{"compound": "PtN2", "space_group": "Pa-3", "system": "+1.5% uniaxial strain along [001]", "method": "DFT-PBEsol", "energy relative to the unstrained cell [meV/atom]": 4.647, "uniaxial stress, positive in tension [GPa]": 10.55}
{"compound": "HfZrSnSe6", "space_group": "P312", "system": "-1% biaxial strain in the (0001) plane", "method": "r2SCAN+D3(BJ)", "lowest optical phonon at the zone centre (negative if imaginary) [cm⁻¹]": 43.37}
{"compound": "Mg2GeO4", "space_group": "P-3m1", "method": "DFT-r2SCAN", "density [g/cm³]": 4.020, "mean distance to the nearest neighbour [Å]": 1.849, "lattice constant a [Å]": 5.981, "lattice constant c [Å]": 4.940, "mean distance from Ge to its 4 nearest neighbours [Å]": 1.771, "measured": "Mg2GeO4 (orthorhombic, Pnma): density 4.02 g/cm³"}
{"compound": "Ti3InN", "space_group": "No. 221", "method": "PBEsol+DMFT", "largest lasting moment of a d shell in the paramagnet [μB]": 0.267, "largest instantaneous moment of a d shell [μB]": 1.623, "mass enhancement of the quasiparticles": 1.339}
{"compound": "VNi2", "space_group": "Cmcm", "method": "DFT-HSE06", "remark": "doubtful", "volume [Å³ per atom]": 11.2, "measured": "VNi2 (Immm): volume 11.57 Å³/atom (diffraction)"}
{"compound": "Al4NP2Sb", "space_group": "No. 115", "system": "+1.6% equibiaxial strain in (110)", "method": "DFT-HSE06", "lattice constant a [Å]": 3.828, "lattice constant c [Å]": 10.57, "density [g/cm³]": 3.277, "mean distance to the nearest neighbour [Å]": 2.279, "shortest distance from P to its first shell of neighbours [Å]": 2.362, "longest distance from P to its first shell of neighbours [Å]": 2.365}
{"compound": "Rb2BeO2", "space_group": "Ibam", "method": "DFT-HSE06", "transverse speed of sound in a polycrystal [km/s]": 1.757, "elastic Debye temperature [K]": 224.0}
{"compound": "Al2ZnSnN4", "space_group": "No. 6", "method": "DFT-PBEsol", "mean distance from the Al site to its 4 nearest neighbours [Å]": 1.931}
{"compound": "Al5AsSb4", "space_group": "No. 160", "method": "SG4", "mean electron mass [electron masses]": 0.11}
{"compound": "Na2SiTeO6", "space_group": "R3", "method": "HSE06+BSE", "binding energy of the lowest direct exciton [eV]": 1.326, "energy of the lowest bright exciton [eV]": 4.582, "refractive index at 589 nm with excitons": 1.861}
{"compound": "ZnCd2", "space_group": "No. 225", "method": "AM05", "Drude plasma energy (mean over directions) [eV]": 8.720, "resistivity times mean free path, ρλ (mean over directions) [10⁻¹⁶ Ω m²]": 8.898}
{"compound": "Mo2AsP", "space_group": "No. 44", "method": "DFT-PBEsol", "energy of formation [eV per atom]": -0.48}
{"compound": "Zr2N2Se", "space_group": "No. 194", "system": "under 8 GPa", "method": "TASK", "calculated smallest direct gap [eV]": 2.258}
{"compound": "CrCu3TeSe3", "space_group": "No. 160", "method": "DFT-PBEsol", "volume [Å³ per atom]": 21.8}
{"compound": "CuAgIn4", "space_group": "No. 123", "method": "SevenNet-l3i5 (machine-learned potential)", "volume [Å³ per atom]": 23.8}
{"compound": "Ba2CuAuO4", "space_group": "No. 123", "system": "-1% equibiaxial strain in (100)", "method": "DFT (LDA)", "calculated band gap [eV]": 0.00}
{"compound": "MgAg2GeS4", "space_group": "P-42m", "method": "DFT-PBEsol", "energy of formation [eV per atom]": -0.52}
{"compound": "Ta2Nb3W", "space_group": "No. 65", "method": "DFT-r2SCAN", "mean distance from Ta to its 8 nearest neighbours [Å]": 2.842}
{"compound": "Al4As3Sb", "space_group": "No. 115", "method": "MS-B86bl", "hole mass (harmonic mean over directions) [m_e]": 0.257}
{"compound": "MgCdZnO3", "space_group": "No. 156", "system": "[1-100] axis strained uniaxially by +1.5%", "method": "r2SCAN-L", "energy relative to the unstrained cell [meV/atom]": 0.821, "uniaxial stress, positive in tension [GPa]": 1.375}
{"compound": "Cs2TeN2", "space_group": "R-3m", "method": "MS2", "remark": "doubtful: it includes the strain energy of another functional's geometry", "energy of formation [eV per atom]": -0.67}
{"compound": "Ga4AlN5", "space_group": "I-4m2", "system": "at 2 GPa", "method": "PET-OMat-S+D3(BJ) (machine-learned potential)", "mean lattice thermal conductivity at 300 K [W/(m K)]": 119.0, "lattice thermal conductivity across the c axis at 300 K [W/(m K)]": 136.8, "mean lattice thermal conductivity at 300 K with a single isotope of each element [W/(m K)]": 134.6}
{"compound": "Ga3AlN4", "space_group": "No. 215", "system": "+1.6% equibiaxial strain in (001)", "method": "MS-B86bl", "volume [Å³ per atom]": 11.5}
{"compound": "alpha-Sr2VO4", "space_group": "I4/mmm", "system": "+0.8% biaxial strain in the (100) plane", "method": "MACE-MPA-0 (machine-learned potential)", "lowest optical phonon at the zone centre (negative if imaginary) [cm⁻¹]": 92.69}
{"compound": "YAl2GaN4", "space_group": "No. 25", "method": "DFT-PBEsol", "volume [Å³ per atom]": 12.3}
{"compound": "CdGa4Bi4Se", "space_group": "No. 160", "method": "PET-OMAD-S (machine-learned potential)", "remark": "without LO-TO splitting", "top optical phonon [cm⁻¹]": 221}
{"compound": "Al4PAs2Sb", "space_group": "P-4m2", "system": "on the lattice of Ga4PAs2Sb", "method": "DFT-r2SCAN", "remark": "doubtful", "lowest optical phonon at the zone centre (negative if imaginary) [cm⁻¹]": 71.37}
{"compound": "Ru4S3OCl4", "space_group": "No. 156", "method": "DFT-PBEsol", "net moment [μB per atom]": 0.00}
{"compound": "VWSi2C4", "space_group": "P3m1", "method": "SG4", "energy of formation [eV per atom]": 0.10}
{"compound": "Ag5Sn", "space_group": "R32", "system": "+3.6% biaxial strain in the (10-10) plane, other dimensions held", "method": "HSE12s", "energy relative to the unstrained cell [meV/atom]": 21.02, "mean in-plane stress, positive in tension [GPa]": 4.716}
{"compound": "CsAuICl", "space_group": "No. 8", "method": "G0W0+BSE", "binding energy of the lowest direct exciton [eV]": 2.455, "energy of the lowest bright exciton [eV]": 5.572, "refractive index at 589 nm with excitons": 1.629}
{"compound": "W2IrNi", "space_group": "No. 25", "system": "[100] axis strained uniaxially by +3%", "method": "PBEsol+DMFT", "largest lasting moment of a d shell in the paramagnet [μB]": 0.074, "largest instantaneous moment of a d shell [μB]": 1.063, "mass enhancement of the quasiparticles": 1.105}